Calculated properties

Calculations on rock salt potassium fluoride (at p = 5 GPa) with GW (G0W0 from PBE) yield a calculated smallest direct gap of 10.46 eV. Measurements on KF (Fm-3m) at ambient pressure find a band gap of 10.9 eV.
With PBE, we obtain for BaSnO2S (P4/mmm, No. 123) (at p = 2.5 GPa) a lattice constant a of 4.249 Å, a lattice constant c of 4.998 Å, a density of 5.889 g/cm³, a mean distance to the nearest neighbour of 2.376 Å, a shortest distance from O to its first shell of neighbours of 2.125 Å and a longest distance from O to its first shell of neighbours of 2.125 Å.
With PBE+D3(BJ), we obtain for SnCl4 (tin tetrachloride) (P2/c, No. 13) a density of 3.179 g/cm³, a lattice constant b of 7.263 Å, a lattice constant c of 6.219 Å, a β of the conventional cell of 108.4 ° and a mean distance from the Sn site to its 6 nearest neighbours of 2.495 Å.
Calculations on ZnSnO2 (P4mm, No. 99) with LDA (remark: without LO-TO splitting) yield a highest zone-center phonon frequency of 557 cm⁻¹.
Calculations on ordered ZnSe0.5Te0.5 (R3m, No. 160) with PBE yield a volume of 26.5 Å³ per atom.
With r2SCAN, we obtain for WPtSi (Cmcm) a density of states within about 0.2 eV of the Fermi level of 0.606 states/eV per atom.
With rigid-ion Morse (force field), we obtain for SnGeSi4O12 (C2, No. 5) (biaxially strained by +1% in the (001) plane) a volume of 14.5 Å³ per atom.
With r2SCAN+rVV10, we obtain for ordered FeSe0.5Te0.5 (P4mm, No. 99) (biaxially strained by -2.4% in the (001) plane) a density of states within about 0.2 eV of the Fermi level of 0.569 states/eV per atom, a mean Fermi velocity of 3.436 10⁵ m/s, a spin polarisation near the Fermi level of 51.47 % and a largest spin moment on one atom of 2.461 μB.
With PBEsol, we obtain for SrTiO3 (strontium titanate) (P4mm, No. 99) a volume of 11.8 Å³ per atom. As measured, SrTiO3 (Pm-3m) has a volume of 11.85 Å³/atom (diffraction).
With PBEsol, we obtain for monoclinic hafnium oxide (P21/c, No. 14) a volume of 11.2 Å³ per atom. Measurements on it find a volume of 11.53 Å³/atom (diffraction).
Calculations on ZnCu2P2 (I4/mmm) with PBEsol yield a density of states within about 0.2 eV of the Fermi level of 0.312 states/eV per atom, a Drude plasma energy (mean over directions) of 6.016 eV, a Drude plasma energy (in the basal plane) of 6.563 eV, a Drude plasma energy (along c) of 4.738 eV, a resistivity times mean free path, ρλ (mean over directions) of 10.89 10⁻¹⁶ Ω m² and a resistivity times mean free path, ρλ (in the basal plane) of 9.237 10⁻¹⁶ Ω m².
With PET-OMAD-S (machine-learned potential), we obtain for Ge2SiN4 (I-42d, No. 122) (biaxially strained by -0.75% in the (100) plane) a volume of 10.6 Å³ per atom.
With GW (G0W0 from PBE), we obtain for 2H-gallium arsenide a calculated band gap of 1.18 eV. When GaAs (phase not stated) is measured, the band gap is 1.43 eV (low-temperature grown).
With SevenNet-0 (machine-learned potential), we obtain for BaZnNF (P4/nmm, No. 129) an elastic constant C44 of 11.01 GPa, a Poisson's ratio (Hill average) of 0.364, a longitudinal speed of sound in a polycrystal of 3.895 km/s, a transverse speed of sound in a polycrystal of 1.800 km/s and an elastic Debye temperature of 235.7 K.
Calculations on NaLaTi2O6 (sodium lanthanum titanate) (P4/mmm, No. 123) with LDA yield a formation energy of -3.46 eV per atom.
With MACE-MPA-0 (machine-learned potential), we obtain for Sr2ZrSnO6 (Amm2, No. 38) a shear modulus (Hill average) of 52.53 GPa, a Young's modulus (Hill average) of 139.4 GPa, a Poisson's ratio (Hill average) of 0.327, a longitudinal speed of sound in a polycrystal of 6.056 km/s, a transverse speed of sound in a polycrystal of 3.071 km/s and an elastic Debye temperature of 421.8 K.
With LDA, we obtain for AlBN2 (P-62m, No. 189) (at p = 4 GPa) a volume of 9.8 Å³ per atom.
With r2SCAN, we obtain for Al2Se3 (aluminum selenide) (R3, No. 146) (ε_biax = +2.25% in the (0001) plane, all other strains zero) a mean distance to the nearest neighbour of 2.362 Å, a shortest distance from Se to its first shell of neighbours of 2.288 Å and a longest distance from Se to its first shell of neighbours of 2.750 Å.
Calculations on ReMnPt4Ga2 (R-3m, No. 166) with WC yield a net magnetic moment of 0.62 μB per atom.
With LDA, we obtain for Al6PAs3Sb2 (Pmm2, No. 25) (remark: doubtful) a hole mass (harmonic mean over directions) of 0.262 m_e.
With PBE, we obtain for ordered Hf0.25Zr0.5Ti0.25Se2 (Amm2, No. 38) a calculated smallest direct gap of 0.566 eV.
With HSE06@PBE, we obtain for TaNbO5 (I4mm, No. 107) (at p = 8 GPa) a calculated smallest direct gap of 3.313 eV.
With B3LYP, we obtain for LuNbO4 (lutetium niobate) (P-4m2, No. 115) a calculated smallest direct gap of 3.618 eV.
With r2SCAN, we obtain for MgAuGa (P-62m) a lattice constant a of 7.356 Å, a lattice constant c of 3.386 Å, a density of 9.135 g/cm³, a mean distance to the nearest neighbour of 2.711 Å, a shortest distance from Mg to its first shell of neighbours of 2.809 Å and a longest distance from Mg to its first shell of neighbours of 3.386 Å. Experimentally, it has a = 7.368, c = 3.374 Å (296 K, diffraction).
Calculations on C15 yttrium dialuminide (biaxially strained by -1% in the (001) plane) with PET-MAD-S 1.6 (machine-learned potential) yield a lowest optical phonon at the zone centre (negative if imaginary) of 144.7 cm⁻¹.
Calculations on PdNiIn2Sn4 (P-3m1, No. 164) with PBE yield a volume of 23.8 Å³ per atom.
With PBE+D3(BJ), we obtain for Si2N2O (disilicon dinitride oxide) (Cmc21, No. 36) (biaxially strained by -1% in the (100) plane) an energy relative to the unstrained cell of 1.924 meV/atom and a mean in-plane stress, positive in tension of -2.569 GPa.
Calculations on GaPO4 (gallium phosphate) (Pnma, No. 62) with rSCAN (remark: doubtful: it includes the strain energy of another functional's geometry) yield a formation energy of -2.34 eV per atom. In the lab, GaPO4 (trigonal, P3121) shows a formation enthalpy of -1413 kJ/mol.
With r2SCAN, we obtain for LiNbO3 (lithium niobate) (C2/m, No. 12) a calculated band gap of 4.02 eV. When LiNbO3 (R3c) is measured, the band gap is 4.0 eV (approximate).
With rev-vdW-DF2, we obtain for WZrSe2Te2 (P3m1, No. 156) (lattice parameters set to WReSe2Te2 values) a density of states within about 0.4 eV of the Fermi level of 0.511 states/eV per atom.
With SevenNet-0 (machine-learned potential), we obtain for ordered Rb0.5Li0.5Te (P63/mmc, No. 194) (at p = 1.5 GPa) (remark: doubtful: it relaxed to a cell whose proportions differ from the given one's by over 8%) a volume of 34.8 Å³ per atom.
With HSEsol, we obtain for a free-standing 2D crystal of BN (boron nitride) (uniaxial ε = -1.2% along the shortest lattice translation) a calculated band gap of 5.75 eV.